When hexagonal Rh6LaAs4 in P-6m2, #187 is calculated with r2SCAN, the bulk modulus is 187 GPa. We ran r2SCAN on orthorhombic FeCrB2 in Amm2, #38 and found that its bulk modulus is 284 GPa. We ran r2SCAN+U on Ca3Cr2Si4O14 in C2/c and found that its bulk modulus is 113 GPa. We ran r2SCAN on orthorhombic PtPr in Cmcm, #63 and found that its bulk modulus is 97 GPa. We ran r2SCAN on rhombohedral Zn8AgMg3 in R3m, #160 and found that its bulk modulus is 81 GPa. We ran r2SCAN on BaY2Ag3 in P4/mmm and found that its bulk modulus is 51 GPa. We ran r2SCAN on cubic AlPdRuSc in F-43m, #216 and found that its bulk modulus is 167 GPa. We ran r2SCAN on Fr2AgAlF6 in Fm-3m and found that its bulk modulus is 50 GPa. When Ta3V8In in P3m1 is calculated with r2SCAN, the bulk modulus is 185 GPa. We ran r2SCAN on corundum-type gallium(III) oxide and found that its bulk modulus is 235 GPa. In experiments on Ga2O3 (R-3c), the bulk modulus is 220 GPa (powder, synchrotron X-ray diffraction in a diamond-anvil cell). When monoclinic GaIn2YS6 in C2/c, #15 is calculated with r2SCAN+rVV10, the bulk modulus is 40 GPa. When cubic RhLa3Ca in Pm-3m, #221 is calculated with r2SCAN, the bulk modulus is 37 GPa. We ran r2SCAN+rVV10 on monoclinic bismuth diselenide (BiSe2) in C2/m, #12 and found that its bulk modulus is 31 GPa. We ran r2SCAN on trigonal Ni2ScCaP2 in P-3m1, #164 and found that its bulk modulus is 115 GPa. We ran r2SCAN on monoclinic Zn5Mn2 in C2/c, #15 and found that its bulk modulus is 91 GPa. When orthorhombic Cr6BC3 in Amm2, #38 is calculated with r2SCAN, the bulk modulus is 213 GPa.